Simulation summary

Crystal  Symmetry  Case  Method  Remark  Result  measured
ZrTaSiGe  Pmm2  +1% biaxial strain in the (010) plane  GGA-PBEsol  -  longest Zr bond length in the first coordination shell 3.184 Å; lattice strain Δd/d0 of the (010) planes -0.963 %  -
NbTaP8  P4/mmm, No. 123  -  PET-OMat-S (machine-learned potential)  -  bulk elastic modulus 107 GPa  -
ZnCdSeTe  R3m, No. 160  biaxial ε∥ = +0.8%, (0001) plane  GGA-PBE  -  lattice strain Δd/d0 of the (0001) planes -0.537 %  -
InVTe2Se2  P-6m2  -  optB88-vdW  -  theoretical band-gap energy 0.00 eV  -
PtPdFe2  P3m1, No. 156  constrained to the Fe2PdNi lattice  GGA-PBEsol  -  average distance from each atom to its closest neighbor 2.503 Å; avg. NN distance at the Pt site (12 neighbors) 2.619 Å  -
ZrTaB2  P4/mmm  on the lattice of ZrTaC2  r²SCAN  -  electronic DOS in a window of about ±0.2 eV centered on the Fermi energy 0.273 states/eV per atom; mean Fermi velocity ⟨vF⟩ 8.703 10⁵ m/s  -
ZrCs2Br3I3  R3m, No. 160  biaxial ε∥ = +3%, (0001) plane  GGA-PBEsol  -  mh* (harmonic average over directions) 0.794 m_e; total energy per atom referenced to zero strain 3.995 meV atom⁻¹; average in-plane normal stress (+ tensile, − compressive) 0.488 GPa  -
GeSi11  Pmm2, No. 25  -  r²SCAN  -  theoretical direct gap Eg,dir 0.877 eV  -
39R-silicon carbide  -  +4.5% biaxial (0001) strain at constant perpendicular cell length  GFN1-xTB (tight binding)  -  theoretical band-gap energy 2.09 eV  unstrained SiC (6H): band gap = 3.03 eV (indirect; same value listed for 0 K and room temperature)
NbTi2N3  P-3m1, No. 164  biaxial ε∥ = +0.8%, (0001) plane  GGA-PBEsol  -  lattice strain Δd/d0 of the (0001) planes -0.663 %  -
Ni2Co2RuSi10  R-3m, No. 166  biaxial ε∥ = +1%, (0001) plane  GGA-PBE  -  lattice strain Δd/d0 of the (0001) planes -0.651 %  -
AuCdIn8  C222  -  GGA-PBEsol  -  electronic DOS in a window of about ±0.2 eV centered on the Fermi energy 0.402 states/eV per atom  -
HfZr4O10  R-3m  at 15 GPa  r²SCAN  -  average volume per atom 10.4 Å³/atom  -
NbRbN2  R-3m, No. 166  -  GGA-PBEsol  doubtful: it includes the strain energy of another functional's geometry  heat of formation -0.75 eV/atom  -
GeCP2H5I3  Amm2  -  GGA-PBE  without LO-TO splitting  ω_max(Γ) 3114 cm-1  -
TiSnPb2O6  P4mm, No. 99  -  GGA-PBE  doubtful: the cell is unstable against strain in DFT  G_VRH 36.90 GPa; Hill-averaged Young's modulus 97.73 GPa; elastic stiffness c11 237.3 GPa; elastic stiffness c12 66.10 GPa; elastic stiffness c13 75.39 GPa; elastic stiffness c33 75.84 GPa  -
Pt3CoGeSi3  Pm, No. 6  -  revPBE  doubtful: it includes the strain energy of another functional's geometry  heat of formation -0.55 eV/atom  -
WNa3N3  Cc, No. 9  biaxial ε∥ = +0.5%, (010) plane  GGA-PBE  -  average volume per atom 15.8 Å³/atom  unstrained WNa3N3 (Cc): volume = 15.37 Å³/atom (293 K, diffraction)
cuprous oxide  Pn-3m, No. 224  -  GGA-PBE  -  frequency of the lowest Γ-point optical mode (negative values denote imaginary frequencies) 68.99 cm-1  -
Cd2ScKF8  Cm, No. 8  constrained to the KScZn2F8 lattice  GGA-PBE  doubtful  mh* (harmonic average over directions) 8.297 m_e  -
strontium nickel tungstate  I4/m, No. 87  -  GGA-PBE  not the ground state  largest local magnetic moment (spin contribution) 1.583 μ_B  ordered moment = 1.9 μB (tetragonal B-site ordered double perovskite, for Ni, 1.5 K, neutron powder diffraction)
rock salt lead sulfide  -  R3m starting geometry  GGA-PBEsol  -  energy difference ΔE vs. the rock salt (B1) structure 0.00 meV atom⁻¹; ν_VRH 0.267; speed of sound (longitudinal, polycrystalline) 3.682 km s⁻¹; S-wave velocity of the polycrystalline material 2.075 km s⁻¹; Debye temperature from elastic constants 232.8 K  Poisson's ratio = 0.27 (polycrystal, PECS sintered), longitudinal speed of sound = 3450 m/s (300 K, ultrasonic pulse-echo), transverse speed of sound = 2.05 km/s (from the shear modulus and density), Debye temperature = 227 K (cubic, single crystal)
AlCu2Ag  F-43m, No. 216  constrained to the AgCu2Sn lattice  r2SCAN+rVV10  -  electronic DOS in a window of about ±0.2 eV centered on the Fermi energy 0.281 states/eV per atom; mean Fermi velocity ⟨vF⟩ 12.46 10⁵ m/s  -
wurtzite cadmium sulfide  P6_3mc, No. 186  biaxial ε∥ = -1%, (0001) plane  GGA-PBE  -  theoretical band-gap energy 1.09 eV  unstrained CdS (greenockite, P63mc): band gap = 2.4 eV
germanium difluoride  P2_12_12_1, No. 19  -  HSE  -  theoretical direct gap Eg,dir 5.625 eV  -
ScAlN2  Cm  -3% uniaxial strain along [001]  GGA-PBE  -  average volume per atom 12.2 Å³/atom  -
CuAg5Ge2  Pmm2, No. 25  -  GGA-PBEsol  -  heat of formation 0.07 eV/atom  -
Cd3S2Se  P3m1, No. 156  biaxial ε∥ = -2%, (10-10) plane  GGA-PBEsol  -  average volume per atom 25.3 Å³/atom  -
K4Sb3Br3  Cm, No. 8  -  revPBE+D3(BJ)  -  electronic DOS in a window of about ±0.2 eV centered on the Fermi energy 0.362 states/eV per atom  -
VGaCs4As4  I222, No. 23  biaxial ε∥ = -3.6%, (010) plane  GGA-PBEsol  -  largest local magnetic moment (spin contribution) 0.000 μ_B; total energy per atom referenced to zero strain 11.22 meV atom⁻¹; average in-plane normal stress (+ tensile, − compressive) -1.438 GPa  -
ditungsten nitride  P-31m, No. 162  constrained to the Nb2N lattice  LDA  -  theoretical band-gap energy 0.00 eV  -
PtMnFe2B4  Pm, No. 6  -  GGA-PBEsol  -  average volume per atom 8.5 Å³/atom  -